{"formula": "Tb2FeC4", "sg": "Ibam", "xc": "r2SCAN meta-GGA", "remark": "4f moments left out", "logarithmic volume derivative of the magnetic moment": 3.55, "bulk modulus [GPa]": 150}
{"formula": "hexagonal AlMn3C2", "sg": "#194", "xc": "r2SCAN meta-GGA", "logarithmic volume derivative of the magnetic moment": 1.00, "bulk modulus [GPa]": 176}
{"formula": "orthorhombic Co5Mn3", "sg": "#65", "xc": "r2SCAN meta-GGA", "logarithmic volume derivative of the magnetic moment": 0.39, "bulk modulus [GPa]": 191}
{"formula": "rhombohedral Mn3CrHf2", "sg": "#166", "xc": "r2SCAN meta-GGA", "logarithmic volume derivative of the magnetic moment": 2.31, "bulk modulus [GPa]": 79.8}
{"formula": "Fe2CoRh", "sg": "P4/mmm", "xc": "r2SCAN meta-GGA", "logarithmic volume derivative of the magnetic moment": 0.39, "bulk modulus [GPa]": 203}
{"formula": "GdPtSn", "sg": "P-62m", "xc": "r2SCAN meta-GGA", "logarithmic volume derivative of the magnetic moment": 0.04, "bulk modulus [GPa]": 115}
{"formula": "tetragonal Zn2AuTi2", "sg": "#127", "xc": "r2SCAN meta-GGA", "logarithmic volume derivative of the magnetic moment": 9.57, "bulk modulus [GPa]": 123}
{"formula": "Sc2Mn2Sn2C", "sg": "C2/m", "xc": "r2SCAN meta-GGA", "logarithmic volume derivative of the magnetic moment": 1.01, "bulk modulus [GPa]": 76.7}
{"formula": "orthorhombic PdNi2", "sg": "#71", "xc": "r2SCAN meta-GGA", "logarithmic volume derivative of the magnetic moment": 0.58, "bulk modulus [GPa]": 199}
{"formula": "rhombohedral PtLa8P3Te4", "sg": "#166", "xc": "r2SCAN+rVV10", "logarithmic volume derivative of the magnetic moment": 2.63, "bulk modulus [GPa]": 65.5}
{"formula": "hexagonal Pd3Fe", "sg": "#194", "xc": "r2SCAN meta-GGA", "logarithmic volume derivative of the magnetic moment": 0.05, "bulk modulus [GPa]": 184, "lab value": "Pd3Fe (atomically ordered cubic (Cu3Au type), Pm-3m): bulk modulus 183 GPa (high-pressure powder neutron diffraction)"}
{"formula": "monoclinic Y4CTe2", "sg": "#12", "xc": "r2SCAN+rVV10", "logarithmic volume derivative of the magnetic moment": 0.70, "bulk modulus [GPa]": 66.7}